Simulation summary

r2SCAN meta-GGA gives the yttrium titanium oxide Y3TiO (space group Pm-3m) an E_form of -1.17 eV atom⁻¹.

DFT (PBEsol) predicts that the silver titanium selenide Ag2TiSe3 (space group Imm2) has an E_form of -0.47 eV atom⁻¹.

DFT (PBEsol) predicts that TiZnGa (space group P-6m2) has an E_form of -0.38 eV atom⁻¹.

MACE-MPA-0 (machine-learned potential) predicts that AgBiOTe (space group P4/nmm) has an E_form of -0.67 eV atom⁻¹.

r2SCAN meta-GGA gives the lanthanum yttrium oxide La4Y2O9 (space group P-3m1) an E_form of -3.71 eV atom⁻¹.

DFT (PBEsol) gives double perovskite Ba2MgReO6 an E_form of -2.57 eV atom⁻¹.

GAM predicts that IrPdCuAl intermetallic (space group F-43m) has an E_form of -0.46 eV atom⁻¹.

r²SCAN+D3(BJ) gives ScBiSb2Se2Te4 (space group Pm) an E_form of -0.59 eV atom⁻¹.

SevenNet-0 (machine-learned potential) gives GeSbO2I (space group I4mm) an E_form of -1.03 eV atom⁻¹.

r²SCAN+D3(BJ)-ATM predicts that rhombohedral YOCl has an E_form of -3.50 eV atom⁻¹. In the lab, YOCl (P4/nmm) shows a formation enthalpy of -1020 kJ/mol (powder, 298 K, oxide melt drop solution calorimetry).

DFT (PBEsol) predicts that Cu2ZnI3Cl (space group Cm) has an E_form of -0.54 eV atom⁻¹.

r²SCAN+D4 gives the barium aluminum selenide BaAl2Se4 (space group Cccm) an E_form of -1.52 eV atom⁻¹.

r2SCAN meta-GGA gives GaAl2P2Sb (space group I-4m2) an E_form of -0.44 eV atom⁻¹.

PET-OMat-S (machine-learned potential) predicts that the strontium copper platinum germanide SrCuPtGe2 (space group I-4m2) has an E_form of -0.56 eV atom⁻¹.

mBEEF predicts that TiPtPd2 (space group P4/mmm) has an E_form of -0.84 eV atom⁻¹.

PET-OMAD-S (machine-learned potential) predicts that Ba4Ca4Ga3Sn intermetallic (space group P1) has an E_form of -0.33 eV atom⁻¹.